Task: estimate the PBEsol result for TiNbV2N4 [P3m1].
Answer: cell parameter a 3.468 Å, lattice parameter c 8.272 Å, mass density 5.755 g/cm³, average nearest-neighbor distance 1.984 Å, minimum distance from V to its nearest neighbors 1.961 Å and longest center-to-vertex distance in the V coordination polyhedron 2.117 Å

Task: estimate the r2SCAN result for CeHf3Si4 [Pm] (-1% uniaxial strain along [100]).
Answer: longest center-to-vertex distance in the Ce coordination polyhedron 3.052 Å and strain averaged over the two transverse directions 0.260 %

Q: What does PET-OMat-S (machine-learned potential) give for PtNi2 [I4/mmm] (uniaxial [110] strain of -0.8%)?
A: The strain energy is 0.416 meV per atom and the uniaxial stress σ (positive in tension) is -1.398 GPa.

Task: estimate the PBEsol result for PbTe2O5 [P2_1/c].
Answer: average nearest-neighbor distance at the 3-coordinate Te site 1.925 Å

Task: estimate the PBEsol result for HgZn3S2Se2 [P3m1].
Answer: ΘD (elastic) 249.6 K

Q: What does PBE give for In [Pm-3m]?
A: The density of electronic states g(E) within roughly 0.2 eV on either side of the Fermi level is 0.560 states/eV per atom and the mean Fermi speed is 13.10 10⁵ m/s.

Q: What does MACE-MPA-0 (machine-learned potential) give for In2GaP3 [Cc]?
A: The bulk modulus K is 72 GPa.

Q: What does PBE give for TaP [P6_3/mmc] (remark: without LO-TO splitting)?
A: The highest optical phonon frequency at Γ is 414 cm⁻¹.
Experimentally, TaP (I41md) has a highest zone-centre phonon of 411 cm⁻¹ (single crystal, Raman at room temperature).

Q: What does SevenNet-0 (machine-learned potential) give for TiTaHfCo9 [P4mm]?
A: The bulk modulus K is 179 GPa.

Task: estimate the PBEsol result for Cs4SnPbCl12 [P4/mmm].
Answer: heat of formation -1.52 eV per atom

Q: What does LDA give for Hf4W3 [Imm2]?
A: The density of electronic states g(E) within roughly 0.2 eV on either side of the Fermi level is 1.062 states/eV per atom.

Q: What does rSCAN give for B3 BeSe (uniaxial [111] strain of -1.2%)?
A: The strain energy is 1.337 meV per atom and the uniaxial stress σ (positive in tension) is -2.012 GPa.